Simulation summary

In the lab, unstrained PbTiO3 (P4mm) shows a volume of 12.68 Å³/atom (298 K, diffraction).
Q: What does SevenNet-l3i5+D3(BJ) (machine-learned potential) give for tetragonal perovskite PbTiO3 (uniaxial strain ε = +0.75% along [110])?
A: The volume is 12.9 Å3/atom.

Q: What does rSCAN give for W4Al3 in I4/mmm, No. 139?
A: The volume is 15.4 Å3/atom.